First-principles data

formula, space group, system, theory, remark, result, measured
K4Ag2SbBi, Amm2, -, DD-PBE0, -, computed widest gap near the Fermi level 1.735 eV; computed gap between filled and empty levels 1.735 eV, -
β-Sr2SiO4, P2_1/c, "point defect Rb_Sr (8-fold site), 1 in every 8 substituted", BLYP, -, computed widest gap near the Fermi level 4.705 eV; computed gap between filled and empty levels 0.000 eV, -
ScY3O6, R-3, -, DSH, -, computed widest gap near the Fermi level 7.561 eV; computed gap between filled and empty levels 7.561 eV, -
hexagonal InGaO3, P63/mmc, -, HSE06 hybrid DFT, -, computed widest gap near the Fermi level 3.300 eV; computed gap between filled and empty levels 3.300 eV, "InGaO3 (β-Ga2O3 type, C2/m): band gap 3.3 eV (approximate)"
ordered Ga0.875Al0.125P0.75As0.25, Cmm2, -, M08-HX, -, computed widest gap near the Fermi level 3.823 eV; computed gap between filled and empty levels 3.823 eV, -
HfSe3, P2_1/m, "point defect Ni_Se (site 1 of 3), 1 in every 24 substituted", DD-PBE0, -, computed widest gap near the Fermi level 0.546 eV; computed gap between filled and empty levels 0.546 eV, "undoped HfSe3 (ZrSe3 type, P21/m): optical gap 1.02 eV (diffuse reflectance spectroscopy)"
ordered Hf0.4Zr0.2Ti0.4S2, P3m1, "point defect Fe_Ti (site 1 of 2), 1 in every 6 substituted", HSE12, "doubtful: the run may have ended in a false, metastable or unconverged electronic or spin state", computed widest gap near the Fermi level 0.573 eV; computed gap between filled and empty levels 0.000 eV; net spin moment of the cell 0.500 μB; largest spin moment on one atom 1.516 μB, -
MnKCl3, P2_1/m, "point defect V_K⁰, cell size N_atoms = 30", r²SCAN+rVV10, not the ground state, computed widest gap near the Fermi level 2.559 eV; computed gap between filled and empty levels 0.000 eV, -
Ga3P2As, Pmn2_1, -, r2SCAN meta-GGA, -, computed widest gap near the Fermi level 1.619 eV; computed gap between filled and empty levels 1.619 eV, -
ordered In0.2Ga0.8P0.6As0.4, I-4m2, "point defect V_P⁰ (site 2 of 2), cell size N_atoms = 30", HSE06 hybrid DFT, -, computed widest gap near the Fermi level 1.183 eV; computed gap between filled and empty levels 0.000 eV, -
Ga7P6As, Cm, -, evGW0@r²SCAN, -, computed widest gap near the Fermi level 2.001 eV; computed gap between filled and empty levels 2.001 eV, -
SnZnSb2, I-42d, "point defect P_Sb, 1 in every 16 substituted", HSE06 hybrid DFT, -, computed widest gap near the Fermi level 0.481 eV; computed gap between filled and empty levels 0.481 eV, undoped SnZnSb2 (I-42d): band gap 0.4 eV